compound  symmetry  case  experimental value  theory  remark  result
NbWMo₂Se₈  Imm2  -  -  optB88-vdW  -  heat of formation -0.68 eV atom⁻¹
BaTiTe₃  Pm  -  -  TPSS  doubtful  N(E) within ~0.2 eV of EF 0.254 states/eV per atom
RhPt₂Ni  P3m1  using the RhCo₂Ni cell parameters  -  LDA (VWN)  -  total magnetic moment per atom 0.00 μ_B/atom
EuSe  Fm3̄m  -  volume = 29.66 Å³/atom (diffraction)  DFT-PBEsol  -  cell volume per atom 26.5 Å³/atom
TiAl2  Cmmm  -  -  DFT-PBEsol  -  B0 115 GPa
Al₃In₂N₅  R3̄m  -  -  MACE-MPA-0 (machine-learned potential)  -  B0 226 GPa
PdNi₃Ge₂Si₂  Pm  ε_biax = +0.75% in the (010) plane  -  DFT (LDA)  -  N(E) within ~0.2 eV of EF 0.309 states/eV per atom
TiNbNi4Al2  R-3m  -  -  DFT-PBE  -  N(E) within ~0.2 eV of EF 0.840 states/eV per atom
IrCo₂Ni  P3m1  +0.5% [11̄00] uniaxial strain  -  DFT-PBE  -  cell volume per atom 12.2 Å³/atom
ScGaAlN₃  Imm2  -  -  MACE-MPA-0 (machine-learned potential)  without LO-TO splitting  maximum zone-center phonon frequency (no LO-TO splitting) 592 1/cm
VPtSe2Te2  P2/m  on the lattice of TaPtSe2Te2  -  vdW-DF2  -  total magnetic moment per atom 0.25 μ_B/atom
TiSiC2  P3m1  -  -  PET-OMAD-S+D3(BJ) (machine-learned potential)  -  frequency of the lowest Γ-point optical mode (negative values denote imaginary frequencies) 49.91 1/cm
WTiS3Se  P3m1  -  -  PBE+D3(BJ)  -  cell volume per atom 18.4 Å³/atom
CuPt-ordered GaAlAs₂  R3m  -  -  GFN1-xTB (tight binding)  -  B0 61 GPa
CoNi₃Ge₂Si₂  Pm  ε_biax = -2.25% in the (001) plane  -  DFT-PBE  -  theoretical VBM–CBM gap 0.00 eV
NaS  F-43m  -  -  DFT-PBEsol  -  DOS(EF) 3.623 states/eV per atom; average electron speed at the Fermi level 1.217 10⁵ m/s; ΔE (vs. P6̄2m phase) 827.7 meV per atom
CdZnTe₂  P3m1  -  -  DFT (r2SCAN)  -  theoretical VBM–CBM gap 1.26 eV
L10 PtMn  -  under a pressure of 10 GPa, starting symmetry P4/mmm  -  DFT-PBEsol  -  D_calc 14.93 g/cc; average nearest-neighbor distance ⟨dNN⟩ 2.628 Å; shortest distance between platinum and a neighbouring atom 2.628 Å
YIn2N3  P-3m1  -  -  PET-MAD-S 1.6 (machine-learned potential)  -  cell volume per atom 13.2 Å³/atom
SnGeSe₂  Pmn2₁  ε_biax = +1.2% in the (010) plane  -  HSE06@PBE  -  theoretical VBM–CBM gap 1.05 eV
LaScS3  Pnma  -0.75% biaxial strain in the (010) plane  -  DFT-PBE  -  harmonic average of the effective mass of holes over crystal directions 0.445 mₑ
Pt₃PdSi₄  Pm  +0.75% [100] uniaxial strain  -  RPBE+SOC  -  N(E) within ~0.2 eV of EF 0.242 states/eV per atom
Ni₂SSe  P6̄m2  -  -  DFT-PBE  -  N(E) within ~0.2 eV of EF 0.626 states/eV per atom; average electron speed at the Fermi level 3.794 10⁵ m/s
GaSc₅N₆  P6̄m2  -  -  PET-OMat-S+D3(BJ) (machine-learned potential)  without LO-TO splitting  maximum zone-center phonon frequency (no LO-TO splitting) 674 1/cm